DFT (r2SCAN) predicts that SnZrO3 (Pm-3m) (starting symmetry: Pmmm) has a volume of 14.3 Å³/atom.

GFN1-xTB (tight binding) gives Ga3AlN4 (Cm) (-1% (010) biaxial strain) a volume of 12.6 Å³/atom.

PW91 gives InGaAlSb3 (P3m1) (+2.25% uniaxial strain along [1-100]) a volume of 32.9 Å³/atom.

PET-MAD-S 1.6 (machine-learned potential) gives HfTiVN3 (P-3m1) (P-3m1-ordered, unlike-pair fraction 33%) a volume of 10.0 Å³/atom.

vdW-DF-cx predicts that V3Zn (Pmm2) has a volume of 13.2 Å³/atom.

SevenNet-0 (machine-learned potential) predicts that TaAs (I41md) has a volume of 17.7 Å³/atom.

DFT (r2SCAN) gives ZrVN2 (R-3m) a volume of 10.4 Å³/atom.

non-SCC DFTB (tight binding) predicts that stishovite (SiO2) (P42/mnm) (-2.4% uniaxial strain along [110]) has a volume of 7.4 Å³/atom. As measured, unstrained SiO2 (P42/mnm) has a volume of 7.75 Å³/atom (diffraction).

DFT (PBE) gives Mn3PdNi4 (Cmmm) a volume of 12.5 Å³/atom.

revPBE predicts that rocksalt CaTe has a volume of 33.7 Å³/atom. In the lab, CaTe (Fm-3m) shows a volume of 31.93 Å³/atom (diffraction).

PET-OMAD-S (machine-learned potential) gives C54 TiSi2 (Fddd) (+2.4% uniaxial strain along [100]) a volume of 14.0 Å³/atom. Experiment gives unstrained TiSi2 (Fddd) a volume of 14.14 Å³/atom (diffraction).

DFT (PBE) predicts that Ga6AlSb7 (R3m) (under uniaxial strain of +1.6% in the [0001] direction) has a volume of 30.4 Å³/atom.

DFT (LDA) gives MgZn4S5 (R3m) a volume of 19.3 Å³/atom.

MACE-MPA-0 (machine-learned potential) predicts that Mn2FePtCu4 (Pmm2) has a volume of 13.1 Å³/atom.

DFT (PBE) gives BaS3 (P-42_1m) a volume of 25.7 Å³/atom. Experimentally, BaS3 (P21212) has a volume of 24.16 Å³/atom (diffraction).

DFT (PBEsol) predicts that KFeHf2O6 (Amm2) has a volume of 13.6 Å³/atom.

DFT (PBE) gives CaNi2P2 (I4/mmm) a volume of 14.5 Å³/atom.

DFT (PBE) gives RuPdGe2 (Pmn21) (+1.5% biaxial strain in the (100) plane) a volume of 15.9 Å³/atom.

LAK predicts that InAl2P3 (P3m1) (-1% uniaxial strain along [1-100]) has a volume of 22.5 Å³/atom.

DFT (PBE) predicts that LiNbO3 (C2/m) (-0.75% (010) biaxial strain) has a volume of 12.5 Å³/atom. As measured, unstrained LiNbO3 (R3c) has a volume of 10.61 Å³/atom (293 K, diffraction).

DFT (PBE) gives D03 Fe3Si (external pressure of 20 GPa) a volume of 10.1 Å³/atom. When Fe3Si (Fm-3m) at ambient pressure is measured, the volume is 11.34 Å³/atom (diffraction).

rev-vdW-DF2 gives CaSnCl4 (P4/nmm) (external pressure of 2 GPa) a volume of 23.7 Å³/atom.

DFT (PBE) gives In2ScAlO6 (P4/mmm) a volume of 11.8 Å³/atom.

MACE-MPA-0 (machine-learned potential) gives MnFe2CoNi8 (Pmm2) a volume of 11.3 Å³/atom.

PET-OMat-S+D3(BJ) (machine-learned potential) predicts that LiSbSe2 (I41/amd) (-0.75% biaxial strain in the (100) plane) has a volume of 21.7 Å³/atom.

SevenNet-0 (machine-learned potential) gives beta-WSi2 a volume of 13.7 Å³/atom. Measurements on WSi2 (I4/mmm) find a volume of 13.48 Å³/atom (diffraction).

DFT (PBE) gives Ba2ZrTiO6 (Fm-3m) a volume of 14.1 Å³/atom.

DFT (PBE) gives NaLaTi2S6 (Amm2) a volume of 22.0 Å³/atom.

rigid-ion Morse (force field) predicts that Mg5Zn2O7 (R-3m) (under uniaxial strain of -1.5% in the [11-20] direction) has a volume of 9.3 Å³/atom.

DFT (PBEsol) predicts that HfTiS4 (P-4m2) has a volume of 18.6 Å³/atom.

DFT (r2SCAN) gives antifluorite Mg2Ge (Fm-3m) a volume of 21.5 Å³/atom.

MACE-MPA-0 (machine-learned potential) predicts that HfVO4 (I-4m2) (started as Imm2) has a volume of 12.8 Å³/atom.